BaZrAsPO8 (Cm), -2.4% biaxial strain in the (001) plane, other dimensions held
functional: HSE06+BSE
binding energy of the lowest zero-momentum exciton: 1.193 eV
optical gap (lowest bright exciton): 4.902 eV
real part of the complex refractive index at 589 nm with excitonic effects: 1.854

Sc2Si4O11 (P-1), on the lattice of Al2Si4O11
functional: G0W0+BSE
binding energy of the lowest zero-momentum exciton: 1.889 eV
optical gap (lowest bright exciton): 5.891 eV
real part of the complex refractive index at 589 nm with excitonic effects: 1.641

Rb2PbF2Cl2 (I4/mmm, #139)
functional: HSE06+BSE
binding energy of the lowest zero-momentum exciton: 0.760 eV
optical gap (lowest bright exciton): 3.740 eV
real part of the complex refractive index at 589 nm with excitonic effects: 1.890

NaCdPO4 (I-4, #82)
functional: HSE06+BSE
binding energy of the lowest zero-momentum exciton: 1.208 eV
optical gap (lowest bright exciton): 4.499 eV
real part of the complex refractive index at 589 nm with excitonic effects: 1.669

Si2STeSe2 (Cm, #8)
functional: G0W0+BSE
binding energy of the lowest zero-momentum exciton: 0.482 eV
real part of the complex refractive index at 589 nm with excitonic effects: 2.376

CH4 (I-43m), at 1.5 GPa
functional: HSE06+BSE
binding energy of the lowest zero-momentum exciton: 1.660 eV
optical gap (lowest bright exciton): 8.135 eV
real part of the complex refractive index at 589 nm with excitonic effects: 1.600

quartz (SiO2) (P3221, #154), 8 GPa
functional: HSE06+BSE
binding energy of the lowest zero-momentum exciton: 0.980 eV
real part of the complex refractive index at 589 nm with excitonic effects: 1.656
observed: SiO2 (quartz, P3121) at ambient pressure: refractive index 1.544 (at 589 nm, birefringent); SiO2 (α-quartz, P3121) at ambient pressure: exciton binding energy 0.6 eV (single crystal, approximate, absorption edge minus first exciton peak)

SrTiNb2O8 (C2/m, #12), in the SrGeNb2O8 lattice
functional: HSE06+BSE
binding energy of the lowest zero-momentum exciton: 0.943 eV
optical gap (lowest bright exciton): 3.867 eV
real part of the complex refractive index at 589 nm with excitonic effects: 2.102

LiO2Cl (Cmcm, #63)
functional: G0W0+BSE
binding energy of the lowest zero-momentum exciton: 3.320 eV
optical gap (lowest bright exciton): 6.962 eV
real part of the complex refractive index at 589 nm with excitonic effects: 1.587

Ag3SiF7 (Cm, #8), (100) plane strained biaxially by +1.5%
functional: HSE06+BSE
binding energy of the lowest zero-momentum exciton: 1.554 eV
optical gap (lowest bright exciton): 2.176 eV

hexagonal BN
functional: G0W0+BSE
binding energy of the lowest zero-momentum exciton: 0.806 eV
optical gap (lowest bright exciton): 6.119 eV
real part of the complex refractive index at 589 nm with excitonic effects: 2.069
observed: exciton binding energy 130 meV (hexagonal), refractive index 1.952 (3-coordinated, at 589 nm, mean over crystal directions)

CaC2N2Se2 (C2/c), +3.6% uniaxial strain along [010], other dimensions held
functional: HSE06+BSE
binding energy of the lowest zero-momentum exciton: 1.069 eV
real part of the complex refractive index at 589 nm with excitonic effects: 2.165

BaSnF6 (Fm-3m, #225)
functional: HSE06+BSE
binding energy of the lowest zero-momentum exciton: 3.324 eV
optical gap (lowest bright exciton): 5.634 eV
real part of the complex refractive index at 589 nm with excitonic effects: 1.423

ferroelectric LiNbO3, (0001) plane strained biaxially by -2%
functional: HSE06+BSE
binding energy of the lowest zero-momentum exciton: 0.679 eV
optical gap (lowest bright exciton): 4.624 eV
real part of the complex refractive index at 589 nm with excitonic effects: 2.370
observed: unstrained LiNbO3 (R3c): refractive index 2.3 (single crystal, birefringent)

HfZr2GeO8 (Cmm2, #35)
functional: HSE06+BSE
binding energy of the lowest zero-momentum exciton: 0.469 eV
real part of the complex refractive index at 589 nm with excitonic effects: 2.131

Ca2CN2I2 (C2/m, #12)
functional: HSE06+BSE
binding energy of the lowest zero-momentum exciton: 0.671 eV
optical gap (lowest bright exciton): 4.421 eV
real part of the complex refractive index at 589 nm with excitonic effects: 2.079

SnSiO4 (I-4)
functional: HSE06+BSE
binding energy of the lowest zero-momentum exciton: 1.695 eV
optical gap (lowest bright exciton): 4.018 eV
real part of the complex refractive index at 589 nm with excitonic effects: 1.643

AlNbO4 (P2/c)
functional: HSE06+BSE
binding energy of the lowest zero-momentum exciton: 0.847 eV
optical gap (lowest bright exciton): 4.107 eV
real part of the complex refractive index at 589 nm with excitonic effects: 2.241

Sr2CdI6 (P-31m, #162)
functional: HSE06+BSE
binding energy of the lowest zero-momentum exciton: 0.626 eV
optical gap (lowest bright exciton): 2.896 eV
real part of the complex refractive index at 589 nm with excitonic effects: 2.173

scheelite-type BaMoO4, uniaxial [100] strain of +0.8%
functional: HSE06+BSE
binding energy of the lowest zero-momentum exciton: 2.021 eV
optical gap (lowest bright exciton): 3.878 eV
real part of the complex refractive index at 589 nm with excitonic effects: 1.948

Cs2H2FCl3 (Fmm2), +2.4% uniaxial strain along [100]
functional: HSE06+BSE
binding energy of the lowest zero-momentum exciton: 1.022 eV
optical gap (lowest bright exciton): 5.038 eV
real part of the complex refractive index at 589 nm with excitonic effects: 1.681

LiF (Fm-3m), +1.6% biaxial strain in the (110) plane
functional: HSE06+BSE
binding energy of the lowest zero-momentum exciton: 2.109 eV
optical gap (lowest bright exciton): 9.080 eV
real part of the complex refractive index at 589 nm with excitonic effects: 1.478
observed: unstrained LiF (Fm-3m): exciton binding 1.6 eV (an estimate from experimental data aided by calculation), refractive index 1.3921 (at 587.56 nm, 293 K)

Cs2LiInCl6 (Fm-3m)
functional: HSE06+BSE
binding energy of the lowest zero-momentum exciton: 0.856 eV
real part of the complex refractive index at 589 nm with excitonic effects: 1.897

BaCN2 (C2/m, #12)
functional: HSE06+BSE
binding energy of the lowest zero-momentum exciton: 0.738 eV
real part of the complex refractive index at 589 nm with excitonic effects: 1.939

ilmenite-type MnNiO3 (R-3), -3% biaxial strain in the (0001) plane
functional: HSE06+BSE
binding energy of the lowest zero-momentum exciton: 1.008 eV
optical gap (lowest bright exciton): 2.643 eV
real part of the complex refractive index at 589 nm with excitonic effects: 2.834

CaY2TiO6 (R3, #146)
functional: G0W0+BSE
binding energy of the lowest zero-momentum exciton: 1.193 eV
optical gap (lowest bright exciton): 5.294 eV
real part of the complex refractive index at 589 nm with excitonic effects: 2.045

rutile MgF2, rutile-type starting structure
functional: G0W0+BSE
binding energy of the lowest zero-momentum exciton: 1.761 eV
optical gap (lowest bright exciton): 10.54 eV
real part of the complex refractive index at 589 nm with excitonic effects: 1.380
observed: refractive index 1.39 (at 633 nm)

Mg4SnSiO8 (F-43m, #216)
functional: HSE06+BSE
binding energy of the lowest zero-momentum exciton: 0.655 eV
optical gap (lowest bright exciton): 4.395 eV
real part of the complex refractive index at 589 nm with excitonic effects: 1.805

NaS (P-1, #2), in the NaSe lattice
functional: G0W0+BSE
binding energy of the lowest zero-momentum exciton: 1.391 eV
optical gap (lowest bright exciton): 2.806 eV
real part of the complex refractive index at 589 nm with excitonic effects: 1.905

YAlWO6 (P312, #149)
functional: HSE06+BSE
binding energy of the lowest zero-momentum exciton: 0.998 eV
optical gap (lowest bright exciton): 3.803 eV
real part of the complex refractive index at 589 nm with excitonic effects: 2.212

Cs3PS3 (R3m, #160)
functional: evGW0+BSE
binding energy of the lowest zero-momentum exciton: 1.118 eV
optical gap (lowest bright exciton): 3.754 eV
real part of the complex refractive index at 589 nm with excitonic effects: 2.022

RbLaS2 (R3m, #160)
functional: HSE06+BSE
remark: doubtful
binding energy of the lowest zero-momentum exciton: 0.622 eV
optical gap (lowest bright exciton): 3.223 eV
real part of the complex refractive index at 589 nm with excitonic effects: 2.395